Calculated properties

HSE06 hybrid DFT gives CdHg5S2Se4 [No. 1] (remark: doubtful: the gap is so narrow that the bands may be inverted) an electron effective mass of 0.03 m0.
PET-OMAD-S (machine-learned potential) gives ordered ZrTiSi0.75Ge0.25 [No. 107] an atomic volume of 17.3 Å3/atom.
PET-OMAD-S (machine-learned potential) predicts that Si2S3O [C2] has an atomic volume of 20.3 Å3/atom.
AK13 predicts that Rb2MgI3Cl [No. 71] has an electron effective mass of 0.71 m0.
BEEF-vdW predicts that GaAl3P3Sb [Amm2] (on the lattice of GaAl3P3As) has a calculated band-gap energy of 0.40 eV.
N12 gives C40 WSi2 (uniaxial strain ε = -0.8% along [11-20]) an atomic volume of 13.4 Å3/atom. When unstrained WSi2 (I4/mmm) is measured, the volume is 13.48 Å³/atom (diffraction).
HISS gives Nb4Rh [I4/m] a calculated band-gap energy of 0.00 eV.
DFT-LDA predicts that HfNH [No. 216] has an atomic volume of 9.8 Å3/atom.
DFT (PBEsol) gives tetragonal rutile SnO2 a lowest zone-centre optic mode frequency (negative when imaginary) of 102.8 cm⁻¹.
r2SCAN meta-GGA gives orthorhombic CsPbBr3 (uniaxial ε_[001] = +1.6%, ε⊥ = 0) (remark: without LO-TO splitting) a highest-frequency Γ mode without LO–TO splitting of 146 cm⁻¹.
r2SCAN meta-GGA predicts that orthorhombic BaSi2 [No. 62] (uniaxial strain ε = +0.5% along [001]) (remark: without LO-TO splitting) has a highest-frequency Γ mode without LO–TO splitting of 506 cm⁻¹. Experiment gives BaSi2 (orthorhombic, Pnma) a highest zone-centre phonon of 486 cm⁻¹ (film, Raman microscopy).
PET-OMat-S (machine-learned potential) gives Pd2Co3In3 [No. 189] an atomic volume of 17.0 Å3/atom.